Compound  Symmetry  System  Functional  Remark  Result  experimental value
BeAlSiO4(OH)  P21/c  -  revPBE+D3  -  average volume per atom 9 Å³ per atom  volume 8.67 Å³/atom (diffraction)
wurtzite ZnO  P63mc  -  GGA-PBE  -  average volume per atom 12 Å³ per atom  volume 11.90 Å³/atom (293 K, diffraction)
cubic Ir2La  Fd-3m  -  BLYP  -  length of lattice vector a 7.884 Å  a = 7.688 Å (C15 Cu2Mg type)
Heusler Cu2InMn  -  -  r²SCAN  -  net magnetic moment μ 1.0 μB per atom  saturation moment per atom 1 μB
wolframite nickel tungstate  -  -  r2SCAN+D3  the highest of several in any direction; with HSE06's ε∞  ωLO(Γ) 901 cm^-1  -
monoclinic Nb2O15Pb2Se4  C2/c  single point on the r2SCAN geometry  G0W0 from r2SCAN, plus r2SCAN's shift by spin-orbit coupling  -  calculated bandgap 4.6 eV  Nb2O15Pb2Se4 (monoclinic): band gap 3.15 eV
Tl3CuNb2Se12  P21/c  -  revPBE+D3  D3 may have made this false  average volume per atom 26 Å³ per atom  volume 26.09 Å³/atom (175 K, diffraction)
hematite (ferric oxide)  -  -  r²SCAN  -  single-crystal elastic constant C44 83.1 GPa; single-crystal elastic constant C66 93.9 GPa  C44 85.3 GPa (hematite, single crystal, natural crystal, slightly imperfect), C66 93.5 GPa (hematite, single crystal)
LiF  Fm-3m  -  PBE0  -  average volume per atom 8 Å³ per atom  volume 8.17 Å³/atom (diffraction)
CaC2-type potassium superoxide  -  -  r2SCANh  -  ΔHf -0.9 eV atom⁻¹  formation enthalpy -283 kJ/mol (298 K)
B1 lanthanum nitride  -  -  r2SCAN+D4  -  ΔHf -1.6 eV atom⁻¹  formation enthalpy -72 kcal/mol (NaCl type)
tetragonal CoGe3La  I4mm  -  PBE0  -  average volume per atom 18 Å³ per atom  volume 18.67 Å³/atom (diffraction)
CoP3  Im-3  -  HSEsol  -  G (polycrystalline average) 140 GPa; orientation-averaged Young's modulus 330 GPa; orientation-averaged Poisson's ratio 0.182; single-crystal elastic constant C11 372 GPa; single-crystal elastic constant C12 73.3 GPa; single-crystal elastic constant C13 73.3 GPa  -
D03 Fe3Ga  Fm-3m  -  GGA-PBE  -  m_spin(Fe) 2.43 Bohr magnetons  ordered moment 1.5 μB (for Fe, 298 K, site A)
Ruddlesden-Popper Ba3S7Zr2  P4_2/mnm  -  vdW-DF-cx  -  length of lattice vector a 7.063 Å; lattice constant c 25.146 Å  a = 7.071, c = 25.418 Å (n=2 Ruddlesden-Popper, tetragonal, single crystal, 100 K, single-crystal X-ray diffraction)
monoclinic GaBr3 (gallium tribromide)  P2_1/c  -  BEEF-vdW  -  calculated bandgap 3.1 eV  -